Calculated properties

WMoSe4 [Cm], sheet, 1 layer / DFT-LDA / calculated minimum direct energy gap 1.479 eV; vs observed: bulk WMoSe4 (alloy, P63/mmc): smallest direct gap = 1.6 eV (80 K, reflectance)